[DFT-PBEsol] beta-Ag2Te (P21/c): V/N = 21.8 Å³ per atom [lab value: volume 22.56 Å³/atom (297 K, diffraction)]
[DFT-PBEsol] RhLiPb₄ (I422, #97): V/N = 22.3 Å³ per atom
[DFT-PBE] BaSb₂O₆ (P3̄1m, #162): V/N = 16.3 Å³ per atom [lab value: volume 15.59 Å³/atom (294 K, diffraction)]
[DFT-PBEsol] thortveitite-type In₂Ge₂O₇: V/N = 13.0 Å³ per atom [lab value: volume 12.73 Å³/atom (300 K, diffraction)]
[DFT-PBEsol] orthorhombic PtSi: V/N = 14.8 Å³ per atom [lab value: volume 14.95 Å³/atom (diffraction)]
[DFT-PBEsol] Pt2Al9 (P21/c): V/N = 16.3 Å³ per atom
[PET-MAD-S 1.6 (machine-learned potential)] ordered CdTe₀.₅Se₀.₅ (P4̄m2, #115): V/N = 32.0 Å³ per atom
[PET-OMat-S (machine-learned potential)] Co₂Ag₂SiGe₃ (Pm, #6): V/N = 15.6 Å³ per atom
[SevenNet-l3i5 (machine-learned potential)] Ga3Al2P2As3 (R3m): V/N = 22.4 Å³ per atom
[MACE-MPA-0+D3(BJ) (machine-learned potential)] Se (P3₁21, #152) (remark: doubtful: it relaxed to a cell whose proportions differ from the given one's by over 8%): V/N = 28.7 Å³ per atom [lab value: volume 26.10 Å³/atom (diffraction)]
[DFT-PBE] ordered InP₀.₅Sb₀.₅ (P3m1, #156): V/N = 31.2 Å³ per atom
[DFT-PBE] Sn₄Ge₃C (P4̄3m, #215): V/N = 26.2 Å³ per atom